Simulation summary

Experiment gives PbSnO3 (Fd-3m) a volume of 15.39 Å³/atom (diffraction). When PbSnO3 in R3c, no. 161 is calculated with r²SCAN, the volume is 14 Å³/atom.
When Zr3MoSb2 in P-4m2, no. 115 is calculated with GGA-PBEsol, the volume is 21 Å³/atom.
In experiments on ThOTe (P4/nmm), the volume is 21.27 Å³/atom (100 K, diffraction). We ran GGA-PBEsol on ThOTe in P4/nmm, no. 129 and found that its volume is 21 Å³/atom.
When 3R-Ta2CS2 in R-3m, no. 166 is calculated with r2SCAN+rVV10, the volume is 16 Å³/atom.
When K2SiTe3 in P-1, no. 2 is calculated with r2SCAN+rVV10, the volume is 37 Å³/atom.
When HfAsI in Pmmn is calculated with r2SCAN+D4, the volume is 30 Å³/atom.
When CsI3Cl2 in Amm2, no. 38 is calculated with r2SCAN+rVV10, the volume is 39 Å³/atom.
We ran r2SCAN+rVV10 on Zr3Pt in Pm-3n and found that its volume is 20 Å³/atom.
When SrLaNi4As2P2 in P4/mmm, no. 123 is calculated with r²SCAN, the volume is 17 Å³/atom.
When Ge2AsP3 in Pnma, no. 62 is calculated with r²SCAN, the volume is 23 Å³/atom.
When IrPtBe3 in I4mm is calculated with r2SCAN+rVV10, the volume is 10 Å³/atom.
We ran r2SCAN+rVV10 on Hg3(SeO4)(TeO3)2 in P21, no. 4 and found that its volume is 15 Å³/atom.
When Pa3Ir in I-42m (no spin) is calculated with r²SCAN, the volume is 23 Å³/atom.
When ScZrBeAl3 in R-3m, no. 166 is calculated with GGA-PBEsol, the volume is 16 Å³/atom.
When NiHfS2Br2 in R-3m is calculated with r2SCAN+rVV10, the volume is 23 Å³/atom.
We ran r²SCAN on RePtB in P-6m2, no. 187 and found that its volume is 12 Å³/atom.
When K3GeO3(NH2) in P-1, no. 2 is calculated with r²SCAN, the volume is 15 Å³/atom.
When NbP3O10 in P21/c, no. 14 is calculated with r²SCAN, the volume is 15 Å³/atom.
When K2BaGe2Te2O12 in P-3 is calculated with HSE06+D3, the volume is 14 Å³/atom.
When Pt12ZnGa3 in Im-3m, no. 229 is calculated with GGA-PBEsol, the volume is 15 Å³/atom.
We ran r2SCAN+rVV10 on PdBrCl in P21/c, no. 14 and found that its volume is 24 Å³/atom.
We ran r²SCAN on stannite Cu2MnSnSe4 in I-42m and found that its volume is 24 Å³/atom.
When RbTlSb2Te4 in C2, no. 5 is calculated with r2SCAN+rVV10, the volume is 39 Å³/atom.
We ran r²SCAN on Th2AlH4 in I4/mcm, no. 140 and found that its volume is 14 Å³/atom.
When K3AgCl4 in Pmm2 is calculated with r²SCAN, the volume is 29 Å³/atom.
We ran r²SCAN on Sc3Ti4Ta3O20 in Cmmm, no. 65 and found that its volume is 11 Å³/atom.
We ran r2SCAN+rVV10 on Na3Bi4Sb in P4/mmm, no. 123 and found that its volume is 29 Å³/atom.
We ran r2SCAN+rVV10 on BaCa3OCl6 in P63mc, no. 186 and found that its volume is 23 Å³/atom.
When La7Lu in Fm-3m, no. 225 is calculated with r²SCAN, the volume is 36 Å³/atom.
When Ti2CN in R-3m, no. 166 is calculated with r²SCAN, the volume is 10 Å³/atom.
We ran r²SCAN on CaPt2Ga2 in I4/mmm and found that its volume is 19 Å³/atom.
Experimentally, Zr2Ga (I4/mcm) has a volume of 20.39 Å³/atom (diffraction). We ran r²SCAN on Zr2Ga in I4/mcm, no. 140 and found that its volume is 20 Å³/atom.